Computed values

Crystal & Symmetry & Case & expt. & Functional & Result \\
\hline
tetragonal Au2 Mn1 & I4/mmm, #139 & - & a = 3.37, c = 8.78 Å (MoSi2 type) & PBE & lattice parameter along the a axis 3.397 Å; c 8.791 Å \\
In2GaAlSb4 & Cm & - & - & LDA & lattice parameter along the a axis 7.687 Å; lattice constant b 4.443 Å; c 14.74 Å; crystallographic density Dx 5.450 g/cm³; mean nearest-neighbour distance 2.691 Å; mean nearest-neighbour (NN) distance of antimony for a coordination number of 4 2.721 Å \\
L1₁-ordered PtCu & - & silver on the copper site (Ag_Cu), dopant: Ag, 25% & - & PBEsol & lattice parameter along the a axis 2.722 Å; c 13.13 Å; average distance from the dopant site to its 12 nearest neighbors 2.708 Å; ΔV/V (per-atom volumes) 4.285 % \\
CoSbS & P213 & - & a = 5.844 Å (ullmannite type, high-pressure modification, 298 K) & PBE & lattice parameter along the a axis 5.844 Å \\
trigonal Cu1 O2 Zn1 & P3m1, #156 & fluorine on the oxygen site (F_O) (site 2 of 6), 1-in-18 replacement & - & r²SCAN & lattice parameter along the a axis 3.207 Å; c 15.76 Å; average distance from the dopant site to its 4 nearest neighbors 2.201 Å; ΔV/V (per-atom volumes) 1.519 % \\
half-Heusler ScPtSb & - & - & a = 6.312 Å (powder) & PBE & lattice parameter along the a axis 6.391 Å \\
rhombohedral Ca2 Hf1 S6 Zr1 & R3, #146 & - & - & PBE & lattice parameter along the a axis 6.797 Å; c 17.94 Å \\
trigonal ordered InAs0.5Sb0.5 & P3m1, #156 & - & - & r²SCAN & lattice parameter along the a axis 4.469 Å; c 7.363 Å; crystallographic density Dx 5.558 g/cm³; mean nearest-neighbour distance 2.700 Å; shortest interatomic distance d_min 2.654 Å \\
monoclinic Hf3 P8 Si3 & C2, #5 & - & - & r²SCAN & lattice parameter along the a axis 11.32 Å; lattice constant b 8.578 Å; c 7.604 Å \\
monoclinic Co1 Ge1 Ru1 Si1 & P21, #4 & - & - & PBEsol & lattice parameter along the a axis 4.620 Å; lattice constant b 4.678 Å; c 4.647 Å; crystallographic density Dx 8.624 g/cm³; mean nearest-neighbour distance 2.343 Å; β (conventional cell) 91.00 deg \\
trigonal Se1 Sn3 Te2 & P-3m1, #164 & - & - & PBE & lattice parameter along the a axis 4.448 Å; c 10.90 Å; crystallographic density Dx 6.140 g/cm³; mean nearest-neighbour distance 3.124 Å; shortest interatomic distance d_min 3.057 Å \\
AuCd & R-3m & - & - & PBEsol & lattice parameter along the a axis 3.013 Å; c 13.96 Å \\
α-TiBr3 & - & - & a = 6.47 Å (BiI3 type) & PBE+D3(BJ) & lattice parameter along the a axis 6.297 Å; c 18.58 Å \\
hexagonal La2O3 & P-3m1 & Sr substituting for La, 1 in 12 & - & r²SCAN & lattice parameter along the a axis 3.943 Å; c 6.108 Å; average distance from the dopant site to its 7 nearest neighbors 2.626 Å; ΔV/V (per-atom volumes) 0.390 % \\
wurtzite AlP & P63mc & Te substituting for P, 4.17% Te & - & r²SCAN & lattice parameter along the a axis 3.891 Å; c 6.358 Å; average distance from the dopant site to its 4 nearest neighbors 2.666 Å; ΔV/V (per-atom volumes) 1.366 % \\
tetragonal Ce1 Pt2 Si2 & P4/nmm, #129 & - & a = 4.25, c = 9.8 Å (powder) & PBEsol & lattice parameter along the a axis 4.204 Å; c 9.755 Å; crystallographic density Dx 11.29 g/cm³; mean nearest-neighbour distance 2.572 Å; shortest interatomic distance d_min 2.390 Å \\